- W(110)/TaN(101̄1) (ε-TaN type) interface: r2SCAN+rVV10 work of separation (WoS) 4.20 J/m², Wad (capped at 2γ_metal) 4.20 J/m², angle of contact 85.8 deg, interfacial distance 1.48 Å
- GaNTi₂ (space group No. 166): r2SCAN meta-GGA theoretical density 5.77 g/cm³, energy of cohesion 5.52 eV atom⁻¹, density of states at the Fermi level 0.411 per eV per atom; vs measured: GaNTi2 (hexagonal, P63/mmc): density 5.73 g/cm³ (from lattice parameters)
- TiO(001)/Ar(110): r2SCAN+rVV10 (remark: this method failed a lab check: work of separation) work of interfacial separation 0.186 J/m²
- Ge/Si0.375Ge0.625 on Si0.375Ge0.625(001): HSE06+SOC CBO (Si₀.₃₇₅Ge₀.₆₂₅ − Ge) -0.145 eV, VBO (Ge − Si₀.₃₇₅Ge₀.₆₂₅) 0.388 eV, computed energy gap of Ge 0.695 eV, computed energy gap of Si₀.₃₇₅Ge₀.₆₂₅ 0.938 eV
- film of AlN(101̄0) on ZnSiN₂(100): r2SCAN+rVV10 with HSE06 band edges VBO (AlN − ZnSiN₂) -0.496 eV, CBO (AlN − ZnSiN₂) 0.268 eV
- AlMn₂W₃ (space group No. 164): r2SCAN meta-GGA rigidity modulus 102 GPa, Young's modulus (Y) 261 GPa
- cubic CdS(100)/NaBr(100): r2SCAN+rVV10 work of interfacial separation 0.534 J/m², shortest nearest-neighbor distance across the interface 2.83 Å, interfacial dipole energy 0.698 eV
- film of trigonal La₂O₃(0001) on Sr₂PdO₃(001): r2SCAN+rVV10 with HSE06 band edges VBO (La₂O₃ − Sr₂PdO₃) -0.421 eV, CBO (La₂O₃ − Sr₂PdO₃) 2.82 eV
- P42/mnm RuO2(100) on I4/mcm CuAl2(211): r2SCAN+rVV10 work of interfacial separation 4.01 J/m², shortest nearest-neighbor distance across the interface 1.75 Å, contact potential difference (CPD) 1.55 eV
- film of MgCl₂(0001) on ZrS₂(0001): r2SCAN+rVV10 with HSE06 band edges VBO (MgCl₂ − ZrS₂) -2.18 eV, CBO (MgCl₂ − ZrS₂) 3.15 eV
- Pnma CaSnO3(010) on F-43m BeTe(100), fit 2: r2SCAN+rVV10 work of interfacial separation 2.04 J/m², shortest nearest-neighbor distance across the interface 1.59 Å, interfacial dipole energy -1.38 eV
- Fm-3m Al(100) on P4/nmm SrHBr(001): r2SCAN+rVV10 with HSE06 band edges (remark: this method failed a lab check: a barrier's change between two metals on one substrate) electron injection barrier 2.03 eV, hole injection barrier 2.75 eV
- ZrO₂ covered by Pt₃Be: r2SCAN meta-GGA (remark: a learned potential made the glass) metal work function after separation from the dielectric 4.99 eV, work of separation with slabs frozen at the interface geometry 2.05 J/m²
- interface of Si with Si₁₋ₓGeₓ (x = 0.78125), (001) orientation, at the in-plane lattice constant of Si: HSE06+SOC CBO (Si₀.₂₁₈₇₅Ge₀.₇₈₁₂₅ − Si) 0.286 eV, VBO (Si − Si₀.₂₁₈₇₅Ge₀.₇₈₁₂₅) -0.820 eV, computed energy gap of Si 1.12 eV, computed energy gap of Si₀.₂₁₈₇₅Ge₀.₇₈₁₂₅ 0.590 eV
- corundum-type titanium sesquioxide: r2SCAN meta-GGA volume per atom 10.3 Å3/atom; vs measured: volume 10.44 Å³/atom (diffraction)
- film of SiO₂(100) [P4₁2₁2] on Ge(110): r2SCAN+rVV10 with HSE06 band edges VBO (SiO₂ − Ge) -4.18 eV, CBO (SiO₂ − Ge) 2.71 eV
- ZrN(100)/cubic ZnS(110): r2SCAN+rVV10 shortest nearest-neighbor distance across the interface 2.73 Å, interfacial dipole energy -1.88 eV
- CdBr₂(0001) [4H polytype]/Ag₂BaSnS₄(100), coincidence cell 2: r2SCAN+rVV10 work of interfacial separation 0.180 J/m², shortest nearest-neighbor distance across the interface 3.52 Å, interfacial dipole energy -0.306 eV
- film of ZnGa₂O₄(100) on Li₃TaO₄(001): r2SCAN+rVV10 with HSE06 band edges VBO (ZnGa₂O₄ − Li₃TaO₄) -0.932 eV, CBO (ZnGa₂O₄ − Li₃TaO₄) -2.67 eV
- Ti(101̄0)/BaZrO₃(100): r2SCAN+rVV10 (remark: this method failed a lab check: work of separation) work of interfacial separation 2.58 J/m²
- PbSe(100)/Te(101̄0), coincidence cell 2: r2SCAN+rVV10 work of interfacial separation 0.365 J/m², shortest nearest-neighbor distance across the interface 3.28 Å, interfacial dipole energy -0.130 eV
- HfO₂ covered by PtTa: r2SCAN meta-GGA (remark: a learned potential made the glass) metal work function after separation from the dielectric 4.26 eV, work of separation with slabs frozen at the interface geometry 3.06 J/m²
- Be₂F₁₇H₄Li₂Lu₃NNa (space group No. 146): r2SCAN meta-GGA total magnetic moment per atom 0.00 μ_B/atom
- amorphous Al0.8Si0.2O0.97N0.42 on 4H-SiC: r2SCAN meta-GGA (remark: a learned potential made the glass) mass density of the insulator 2.76 g/cm³, relative permittivity of the insulating film at optical frequencies 2.94